DFT results

trigonal Pb$_{3}$Sn$_{3}$S$_{2}$Se$_{4}$ in P$\bar{3}$m1, +2.25% uniaxial strain along [1-100], other dimensions held / HSE06 / calculated electronic band gap: 0.16 eV
monoclinic Al$_{4}$GeO$_{8}$ in C2/m / LDA (remark: doubtful: it includes the strain energy of another functional's geometry) / formation energy: -3.09 eV per atom
hexagonal dihafnium sulfide in P6$_{3}$/mmc, +1.2% uniaxial strain along [11-20] / HSE06 (remark: without LO-TO splitting) / ω$_{max}$(Γ): 324 cm^-1
KNa4Cl5 in R-3m / PBEsol / formation energy: -1.87 eV per atom
orthorhombic HfZr$_{2}$O in Cmmm, on the lattice of HfTi2O / r2SCAN / lowest Γ-point phonon frequency excluding acoustic modes (imaginary reported as negative): 174.1 cm^-1 / electron-phonon mass enhancement parameter λ: 0.277 / 300 K electron mean free path: 11.09 nm
tetragonal AgTlTe in P4/nmm / PBEsol / CBM effective mass: 0.14 m₀
orthorhombic Mo$_{2}$Ru$_{3}$Al$_{2}$Rh in Amm2 / r2SCAN / intrinsic resistivity at 300 K: 44.3 μΩ-cm
AlAsO4 in I-4, +1% biaxial strain in the (001) plane / MS-PBEl / calculated min. direct gap: 4.824 eV
orthorhombic YZnNiGe$_{2}$ in F222 / HSE03 / V/N: 16.9 Å^3/atom
orthorhombic BSeF in Amm2, on the lattice of BSF / rVV10 (remark: without LO-TO splitting) / ω$_{max}$(Γ): 1290 cm^-1
hexagonal HgInSe in P$\bar{6}$m2 / PBEsol / V/N: 30.8 Å^3/atom
wurtzite zinc sulfide in P6$_{3}$mc, +1.5% shear strain between [0001] and [1-100] / PET-OMat-S (machine-learned potential) / E$_{strain}$: 0.422 meV per atom / shear stress component: 0.449 GPa
tetragonal BaScIn$_{2}$ in P4/mmm / WC / density of states within about 0.2 eV of the Fermi energy: 0.773 states/eV per atom / mean carrier speed at the Fermi energy: 3.806 10⁵ m/s
MoWAl in Fmm2 / vdW-DF / density of states within about 0.2 eV of the Fermi energy: 0.767 states/eV per atom
Zr3ScFe2Pd2 in I4mm / PET-OMat-S (machine-learned potential) (remark: doubtful: it relaxed to a cell whose proportions differ from the given one's by over 8%) / V/N: 17.1 Å^3/atom
orthorhombic Ca$_{2}$Mn$_{4}$PbGe$_{3}$ in Amm2, on the lattice of Ba2Mn4PbGe3 / r2SCAN (remark: doubtful: it relaxed to a cell whose proportions differ from the given one's by over 8%) / net spin moment: 1.62 μB/atom
orthorhombic Ca$_{2}$Ag$_{3}$ in Immm / BEEF-vdW (remark: doubtful: it includes the strain energy of another functional's geometry) / formation energy: -0.29 eV per atom
Ag in Fm-3m / AM05 / V/N: 16.8 Å^3/atom [observed: volume 17.05 Å³/atom (293 K, diffraction)]
rhombohedral MgCdSe$_{2}$ in R3m / r2SCAN / formation energy: -1.11 eV per atom
monoclinic AlGa$_{3}$TiO$_{8}$ in Cm / AM05 / calculated electronic band gap: 2.53 eV
orthorhombic Hf$_{2}$SnGeO$_{8}$ in Cmmm / PBEsol / polycrystalline transverse sound velocity: 3.626 km/s / θ$_{D}$ from the mean sound velocity: 532.1 K
orthorhombic VFeRhPt in Pmmm / r2SCAN (remark: doubtful) / V/N: 13.7 Å^3/atom
GaBP2 in R3m / r2SCAN+D4 / V/N: 15.6 Å^3/atom
monoclinic TaRu$_{2}$Pt in C2/m / r2SCAN / V/N: 14.7 Å^3/atom
orthorhombic Ti$_{3}$GaC in Cmcm / HSE06 (remark: without LO-TO splitting) / ω$_{max}$(Γ): 655 cm^-1
monoclinic Nb$_{4}$CN$_{3}$ in Pm / r2SCAN / formation energy: -0.89 eV per atom
cubic Ba$_{2}$RuAlO$_{6}$ in Fm$\bar{3}$m / SevenNet-l3i5 (machine-learned potential) (remark: not the ground state) / formation energy: -2.23 eV per atom
orthorhombic VRuIrPt in Pmmm / vdW-DF2 / density of states within about 0.2 eV of the Fermi energy: 0.689 states/eV per atom / mean carrier speed at the Fermi energy: 4.206 10⁵ m/s
orthorhombic SrCu$_{3}$O$_{4}$ in Cmmm / PBEsol+U / density of states within about 0.2 eV of the Fermi energy: 0.253 states/eV per atom / near-E$_{F}$ spin polarization: -14.70 % / largest single-site spin moment (m$_{max}$): 0.584 μ_B
monoclinic MgPbSn$_{2}$Te$_{4}$ in P2/m, +3% biaxial strain in the (001) plane / HSE06 / calculated min. direct gap: 0.667 eV / E$_{strain}$: 11.27 meV per atom / mean in-plane stress σ$_{∥}$ (positive = tensile): 1.871 GPa
LiTa3O8 in C2/c / r2SCAN+D3(BJ) (remark: doubtful: it includes the strain energy of another functional's geometry) / formation energy: -3.06 eV per atom
Nb5Cu in P4/mmm / MACE-MPA-0 (machine-learned potential) / V/N: 17.3 Å^3/atom